- Pb2CdTe3 (I4/mmm): HSE06 atomic volume 32.6 Å^3/atom
- CoCu (P-3m1), at 10 GPa: PET-OMat-S (machine-learned potential) atomic volume 10.7 Å^3/atom
- V5Se2S2 (C2/m), +3.6% biaxial strain in the (001) plane: PBEsol atomic volume 15.1 Å^3/atom
- NaTiHfTe4 (Cm): SevenNet-0 (machine-learned potential) atomic volume 31.3 Å^3/atom
- HfTa2Si2C5 (R3m): r²SCAN atomic volume 13.0 Å^3/atom
- MnCo (Pm-3m): LDA atomic volume 10.7 Å^3/atom
- TaNb2WC4 (R-3m), R-3m order with 20% unlike pairs: r²SCAN atomic volume 11.0 Å^3/atom
- LiZrCoPb (F-43m): r²SCAN+rVV10 atomic volume 15.8 Å^3/atom
- Bi2STeH2 (P-3m1): r²SCAN atomic volume 19.2 Å^3/atom
- CsCl-type RuGa, -1.5% biaxial strain in the (001) plane: r²SCAN atomic volume 13.3 Å^3/atom [experiment: unstrained RuGa (Pm-3m): volume 13.64 Å³/atom (diffraction)]
- Ni3Au2AgPb2 (Amm2): PET-OMat-S (machine-learned potential) atomic volume 18.8 Å^3/atom
- Pt4Ni3PdAu4Ga4 (I4mm): HSE06 atomic volume 14.5 Å^3/atom
- Ga3Al2P2Sb3 (I-4m2): SevenNet-l3i5 (machine-learned potential) atomic volume 25.9 Å^3/atom
- Cd6ZnS2Se5 (R3m), -1.2% biaxial strain in the (0001) plane: PBEsol atomic volume 26.0 Å^3/atom
- K3TaSeTe3 (Cm), Cm order with 44% unlike pairs: r²SCAN atomic volume 38.2 Å^3/atom
- isoferroplatinum (FePt3), +1.6% biaxial strain in the (001) plane: SevenNet-0 (machine-learned potential) (remark: not the ground state) atomic volume 14.7 Å^3/atom [experiment: unstrained FePt3 (Pm-3m): volume 14.42 Å³/atom (diffraction)]
- K5AgO2Po (P4/mmm): HSE06 atomic volume 30.9 Å^3/atom
- RuPt4NiSi4 (Amm2), +0.5% uniaxial strain along [100]: PBEsol atomic volume 14.1 Å^3/atom
- AlSe (I4/mmm): MS0 atomic volume 20.1 Å^3/atom
- TaSb (P213): M06-SX atomic volume 19.7 Å^3/atom
- C8H4N2S2 (P2_1/c), at 6 GPa: rVV10 atomic volume 9.5 Å^3/atom [experiment: C8H4N2S2 (P21/c) at ambient pressure: volume 11.69 Å³/atom (153 K, diffraction)]
- FePdS2 (P-6m2): LDA (remark: doubtful) atomic volume 14.2 Å^3/atom
- Ta2Nb2MoP5 (P-6m2), P-6m2 order with 20% unlike pairs: PBEsol atomic volume 15.3 Å^3/atom
- CaAuAs (P-6m2), -2.4% uniaxial strain along [1-100]: MS-PBEl atomic volume 23.0 Å^3/atom
- HfAuGeSi (P4/nmm): PBEsol atomic volume 17.1 Å^3/atom
- HfSn4Se10 (P-3m1), -1% biaxial strain in the (0001) plane: r²SCAN+D3(BJ) atomic volume 25.7 Å^3/atom
- VSn2 (P6_422): PBEsol atomic volume 19.0 Å^3/atom [experiment: VSn2 (Fddd): volume 20.24 Å³/atom (diffraction)]
- C6H5FN2 (P-1): PET-MAD-S 1.6+D3(BJ) (machine-learned potential) atomic volume 10.0 Å^3/atom
- Nb2TaVSn4Sb4 (I4mm): PET-OMat-S (machine-learned potential) atomic volume 21.9 Å^3/atom
- La2Sn2O7 (Fd-3m), -3% uniaxial strain along [001]: revTPSS atomic volume 14.0 Å^3/atom
- Rb3AgNa2Li2Te4 (Fmm2): PET-OMat-S (machine-learned potential) atomic volume 34.3 Å^3/atom
- SmSnO (P4/nmm): MACE-MPA-0 (machine-learned potential) atomic volume 22.0 Å^3/atom